formula  space group  method  volume [Å³/atom]  measured
nickel iridium silicide Ni3IrSi2  #26  DFT (r2SCAN)  12  -
intermetallic Zr2Fe3Co  #166  DFT (r2SCAN)  15  -
Eu3P3N7  #13  DFT (r2SCAN)  13  -
intermetallic RuRh2Al3  #123  DFT (r2SCAN)  13  -
LuSI  #59  r2SCAN+rVV10  32  -
Ni(N2H4)3(NO3)2  #165  r2SCAN+rVV10  8  volume 7.96 Å³/atom (150 K, diffraction)
Tl2PuBr2Cl4  #12  r2SCAN+U  33  -
intermetallic Sr6MgAl2  #71  DFT (r2SCAN)  41  -
barium strontium germanide Ba2SrGe2  #71  DFT (r2SCAN)  35  -
cesium manganese bromide Cs3MnBr7  #127  r2SCAN+U+rVV10  36  -
Bi4Te2O9Br2  #99  r2SCAN+rVV10  17  -
intermetallic V6MoFe  #65  DFT (r2SCAN)  13  -
intermetallic PdAgZn4  #216  DFT (r2SCAN)  14  -
RbK3Mg2Sn2  Pm  DFT (r2SCAN)  40  -
thallium hexachlorohafnate  #225  r2SCAN+rVV10  27  -
CrOSe  #12  DFT (r2SCAN)  16  -
K2Ag2TeSe4  #12  r2SCAN+rVV10  26  -
barium palladium plutonium sulfide BaPdPuS3  #11  DFT (r2SCAN)  24  -
barium gallium tantalum oxide BaGaTaO5  #15  DFT (r2SCAN)  14  -
FrV(SO4)2  P-3  r2SCAN+U  16  -
francium protactinium telluride FrPaTe3  #221  r2SCAN+rVV10  42  -
sodium thallium scandium bromide Na2TlScBr6  #146  r2SCAN+rVV10  31  -
intermetallic MgCu2Ga4  #12  DFT (r2SCAN)  16  -
intermetallic Hf4Pd7Ga6  #229  DFT (r2SCAN)  16  -
Ce5SmN6  C2/m  DFT (r2SCAN)  16  -
intermetallic Pd3AuSn2  #164  DFT (r2SCAN)  17  -
Li3CmI6  #5  r2SCAN+rVV10  33  -
osmium oxide Os2O5  #15  DFT (r2SCAN)  11  -
tantalum platinum sulfide Ta2PtS5  #63  r2SCAN+rVV10  21  -
Cu6FeGeSe8  #216  DFT (r2SCAN)  21  -
zinc-blende ZnPo  -  r2SCAN+rVV10  31  volume 31.39 Å³/atom (diffraction)
cesium rubidium cobalt bromide CsRbCoBr4  #11  r2SCAN+U+rVV10  35  -